spinel tin nitride
functional: SCAN
bulk modulus B0: 185 GPa
measured: bulk modulus = 149 GPa (γ, spinel, equation of state)

huebnerite manganese tungstate
functional: r2SCAN, under hydrostatic pressure
bulk modulus B0: 138 GPa
measured: bulk modulus = 131 GPa (single crystal, high-pressure single-crystal diffraction of Macavei and Schulz)